Computed values

Cs3MnO4 (Imm2) / r2SCAN+U / V/N 23 Å³ per atom
CsGaSnTe$_4$ (cesium gallium tin telluride) (I$\bar{4}$, no. 82) / r2SCAN+rVV10 / V/N 42 Å³ per atom
CsAgTiF$_7$ (cesium silver titanium fluoride) (Cmcm, no. 63) / r2SCAN+U / V/N 17 Å³ per atom
Li-Cu-Ga compound Li$_2$CuGa (P4/nmm, no. 129) / r2SCAN / V/N 14 Å³ per atom
Ca$_3$Co$_5$O$_{10}$ (calcium cobalt oxide) (P1, no. 1) / r2SCAN+U / V/N 11 Å³ per atom
LiMgFeF6 (P-31c) / r2SCAN / V/N 10 Å³ per atom
P4O7 (P-1) / r2SCAN+D4 / V/N 14 Å³ per atom [measured: P4O7 (P21/c): volume = 15.12 Å³/atom (diffraction)]
FeSeI (Cc) / r2SCAN / V/N 33 Å³ per atom
NiFe$_2$TiO$_6$ (nickel iron titanium oxide) (R3, no. 146) / HSE06 / V/N 10 Å³ per atom
B$_2$Ho$_4$O$_9$ (P1, no. 1) / PBE / V/N 13 Å³ per atom
KCuNb$_2$S$_4$ (potassium copper niobium sulfide) (R3m, no. 160) / r2SCAN / V/N 18 Å³ per atom
CsZn4P3 (#123) / r2SCAN+rVV10 / V/N 21 Å³ per atom [measured: volume = 21.56 Å³/atom (200 K, diffraction)]
SrPt3Ge2 (P6/mmm) / r2SCAN / V/N 19 Å³ per atom
LuHf2O4(AsO4) (I-42m) / r2SCAN / V/N 11 Å³ per atom
Be$_3$F$_3$LiO$_2$ (I$\bar{4}$m2, no. 119) / r2SCAN / V/N 8 Å³ per atom
ZrCuSn (P63mc) / r2SCAN / V/N 19 Å³ per atom